{"formula": "Sc2S2Se", "sg": "I-4m2", "xc": "DFT (LDA)", "remark": "doubtful: the cell is unstable against strain in DFT", "elastic constant C11 [GPa]": 108.7, "elastic constant C12 [GPa]": 44.11, "elastic constant C13 [GPa]": 53.68, "elastic constant C33 [GPa]": 167.7, "elastic constant C44 [GPa]": -55.76}
{"formula": "chromium bromide (CrBr₃)", "sg": "R3̄", "xc": "DFT (PBEsol)", "net moment [μB per atom]": 0.75, "measured": "saturation moment per atom 0.75 μB (extrapolated to 0 K)"}
{"formula": "Si", "case": "P substitutional, sublattice concentration 1/32", "xc": "DFT (LDA)", "remark": "doubtful: it includes the strain energy of another functional's geometry", "substitution energy [eV]": 0.09}
{"formula": "tungsten molybdenum selenide (WMoSe₄)", "sg": "P6̄m2", "case": "Ta substituting for W, sublattice concentration 1/4", "xc": "rev-vdW-DF2", "theoretical widest gap near the Fermi level [eV]": 0.697, "theoretical gap between filled and empty levels [eV]": 0.000, "measured": "Mo0.5W0.5Se2 (monolayer, P63/mmc): optical gap 1.65 eV (monolayer, 12 K, photoluminescence)"}
{"formula": "molybdenum indium telluride (Mo₃InTe₃)", "sg": "P6₃/m", "case": "(0001) surface plane, t_film = 11.5 Å", "xc": "DFT (r2SCAN)", "theoretical band gap [eV]": 0.00, "measured": "bulk Mo3InTe3 (P63/m): band gap 0 eV (a metal, no gap)"}
{"formula": "titanium nickel silicide (Ti₃NiSi₄)", "sg": "Pm", "xc": "PET-OMat-S (machine-learned potential)", "volume [Å³ per atom]": 14.2}
{"formula": "hafnium zirconium oxide (Hf₃ZrO₈)", "sg": "Amm2", "case": "neutral missing Hf atom (site 2 of 2), 24-atom simulation cell, with respect to the elemental phases", "xc": "DFT (PBE)", "defect formation energy [eV]": 16.81}
{"formula": "cadmium hafnium chloride (CdHfCl₆)", "sg": "R3", "case": "nanosheet, thickness of 3 layers", "xc": "hybrid DFT (HSE06)", "theoretical band gap [eV]": 5.05}
{"formula": "Ni₂GeSi (0 1 0)", "sg": "P2₁/m", "case": "t_film = 6.8 Å", "xc": "DFT (PBE)", "remark": "doubtful: it includes the strain energy of another functional's geometry", "surface energy [J/m²]": 1.60}
{"formula": "AlBN₂ (0 1 0)", "sg": "Cm", "case": "t_film = 6.8 Å", "xc": "HSE06@PBE", "ionization potential [eV]": 5.45}
{"formula": "corundum-type Ti₂O₃", "xc": "SevenNet-0 (machine-learned potential)", "volume [Å³ per atom]": 10.6, "measured": "volume 10.53 Å³/atom (diffraction)"}
{"formula": "WGeSi (1 1 0)", "sg": "I4mm", "case": "t_film = 4.6 Å", "xc": "PET-OMAD-S (machine-learned potential)", "surface energy [J/m²]": 1.94}
{"formula": "Zn₃Hg₂S₄Se (0 1 0)", "sg": "Imm2", "case": "t_film = 7.9 Å", "xc": "DFT (PBEsol)", "ionization potential [eV]": 5.32}
{"formula": "tantalum molybdenum selenide (TaMoSe₄)", "sg": "Cm", "case": "neutral missing Se atom (site 1 of 4), 36-site supercell", "xc": "DFT (r2SCAN)", "density of states within about 0.4 eV of the Fermi level [states/eV per atom]": 0.407}
{"formula": "E-phase NiTiSi (0 0 1)", "case": "t_film = 14.1 Å", "xc": "DFT (PBE)", "surface energy [J/m²]": 2.61}
{"formula": "Rb4MoSeS3", "sg": "R3m", "xc": "PET-OMat-S (machine-learned potential)", "bulk modulus [GPa]": 13}
{"formula": "Sn₂S₃Se", "sg": "P3m1", "case": "P substituting for S (site 1 of 3), sublattice concentration 1/12", "xc": "optB88-vdW", "remark": "doubtful: the moment doesn't fit the electron count, so bands are partly filled on this k-mesh", "net spin moment of the cell [μB]": 0.508, "largest spin moment on one atom [μB]": 0.192}
{"formula": "cobalt nickel silicide (CoNi₂Si₆)", "sg": "Immm", "case": "(1 0 0) surface plane, t_film = 7.6 Å", "xc": "DFT (PBEsol)", "surface energy [J/m²]": 1.64}
{"formula": "wurtzite SnC", "case": "neutral O at an interstitial site, 36-atom simulation cell, Sn-rich chemical potentials", "xc": "DFT (PBEsol)", "defect formation energy [eV]": 0.07}
{"formula": "MgHf2O5", "sg": "Cmcm", "case": "(001) surface, 15.5 Å film", "xc": "HSE06@PBE", "theoretical band gap [eV]": 5.20}
{"formula": "2H-ZnS (101̄0)", "case": "t_film = 9.8 Å", "xc": "DFT (PBEsol)", "electron affinity [eV]": 3.70, "measured": "ZnS (zincblende, F-43m): electron affinity 3.9 eV"}
{"formula": "Ga₃P₂As", "sg": "I4̄m2", "xc": "PBEsol0", "theoretical widest gap near the Fermi level [eV]": 2.696, "theoretical gap between filled and empty levels [eV]": 2.696}
{"formula": "Co₆TiSi₂Ge₄", "sg": "P6̄m2", "xc": "DFT (PBEsol)", "density of states within about 0.4 eV of the Fermi level [states/eV per atom]": 0.709, "energy of mixing from TiCo6Ge6 and TiCo6Si6 in the P6/mmm structure [meV/atom]": -1.323}
{"formula": "B-type Sc2O3", "sg": "C2/m", "case": "neutral Sc vacancy (site 1 of 3), 30-atom cell", "xc": "hybrid DFT (HSE06)", "theoretical widest gap near the Fermi level [eV]": 2.964, "theoretical gap between filled and empty levels [eV]": 1.524, "net spin moment of the cell [μB]": 3, "largest spin moment on one atom [μB]": 0.787, "measured": "undoped Sc2O3 (bixbyite, Ia-3): band gap 6.3 eV"}